Computed values

formula, space group, case, theory, remark, result, measured
Bi2O2Se, I4/mmm, +4.5% shear strain between [001] and [110], DFT (r2SCAN), without LO-TO splitting, highest phonon wavenumber at q = 0 (without LO–TO splitting) 437 cm⁻¹, -
YSeF, P-6m2, -, rVV10, -, mean atomic volume 19 Å^3/atom, YSeF (Pnma): volume = 21.28 Å³/atom (diffraction)
ZnHg2CdS4, "P3m1, No. 156", -, DFT-PBEsol, without LO-TO splitting, highest phonon wavenumber at q = 0 (without LO–TO splitting) 317 cm⁻¹, -
ZrMgTeO6, "P312, No. 149", (11-20) plane strained biaxially by +3%, DFT (r2SCAN), -, mean atomic volume 13 Å^3/atom, -
SrScAg2, P4/mmm, -, DFT (r2SCAN), -, mean atomic volume 24 Å^3/atom, -
NbPtGe, P63mc, -, DFT-PBEsol, -, mean atomic volume 16 Å^3/atom, -
ZnAg2SiO4, "Pc, No. 7", "ε_[001] = -1%, uniaxial", PET-MAD-S 1.6 (machine-learned potential), -, lowest optical-branch frequency at the BZ center (negative for an imaginary mode) 45.04 cm⁻¹, -
AuV, "P4/nmm, No. 129", -, MACE-MPA-0 (machine-learned potential), without LO-TO splitting, highest phonon wavenumber at q = 0 (without LO–TO splitting) 168 cm⁻¹, -